Within WC, ordered Hg0.5Zn0.5Se (P63mc) is found to have a calculated band gap of 0.00 eV. Within LAK, germanium antimonide (GeSb) (Fm-3m) (in the AuSb lattice) is found to have a calculated band gap of 0.00 eV. Within DFT (LDA), As1 F4 (P1) (at a pressure of 3 GPa) is found to have a calculated band gap of 4.09 eV. Within DFT-r2SCAN, SrAgSi3 (Fmm2) is found to have a calculated band gap of 0.00 eV. Within DFT (LDA), ZnCd3Te4 (R3m) is found to have a calculated band gap of 0.45 eV. Ag1 La2 Mg3 (Pmm2) was studied in DFT (LDA), where its calculated band gap equals 0.00 eV. In1 Pt1 Rh2 (I4/mmm) was studied in DFT-HSE06, where its calculated band gap equals 0.00 eV. Within HSE06@PBE, NaCl (Cmcm) is found to have a calculated band gap of 5.98 eV. Experimentally, NaCl (rock salt, Fm-3m) has a band gap of 8.75 eV (mostly low-temperature values). Within DFT-HSE06, ordered In0.75Ga0.25P0.75As0.25 (Pm) (at a pressure of 6 GPa) is found to have a calculated band gap of 1.63 eV. Within mBJ, Cd3Zn2S4Te (R3m) is found to have a calculated band gap of 1.62 eV. tin monophosphide (SnP) (Cm) was studied in DFT (LDA), where its calculated band gap equals 0.00 eV. Al3 Au5 (P4/mmm) was studied in r2SCAN+D3(BJ), where its calculated band gap equals 0.00 eV. In2 Mn1 S2 Se2 (P1) (in the MnGa2S2Se2 lattice) was studied in DFT-PBEsol, where its calculated band gap equals 0.38 eV. ScZrSn (I4mm) was studied in AM05, where its calculated band gap equals 0.00 eV. Pt2SeS (Fmmm) (-2.25% uniaxial strain along [100], other dimensions held) was studied in rev-vdW-DF2, where its calculated band gap equals 0.00 eV. Ga1 Rh1 Sr1 (P4/nmm) (+1.5% biaxial (001) strain at constant perpendicular cell length) was studied in HISS, where its calculated band gap equals 0.00 eV. Within HSEsol, ordered In0.8Ga0.2N (I-4) is found to have a calculated band gap of 0.80 eV. In the lab, In0.8Ga0.2N (alloy, P63mc) shows a band gap of 0.98 eV (film, 10 K, photoluminescence). MoP4 (C2/m) was studied in HISS, where its calculated band gap equals 0.00 eV. Within DFT-HSE06, Ag1 Ca1 Ga1 S1 Se2 (P1) is found to have a calculated band gap of 2.19 eV. ordered Mg0.5Zn0.5O (P-4m2) was studied in B3LYP, where its calculated band gap equals 4.10 eV. When Mg0.5Zn0.5O (alloy) is measured, the band gap is 4.5 eV (film, metastable solid solution). ordered CdSe0.4Te0.6 (I-4m2) was studied in AM05, where its calculated band gap equals 0.44 eV. In experiments on CdSe0.4Te0.6 (alloy), the band gap is 1.32 eV (minimum of gap versus composition). HfPbGe2O8 (C2/m) (on the lattice of HfSnGe2O8) was studied in DFT-HSE06, where its calculated band gap equals 3.12 eV. Within DFT-r2SCAN, Mg2 S7 Zn5 (R3m) is found to have a calculated band gap of 2.85 eV. NaMgPO4 (I-4) (at 20 GPa) was studied in optB86b-vdW, where its calculated band gap equals 5.69 eV.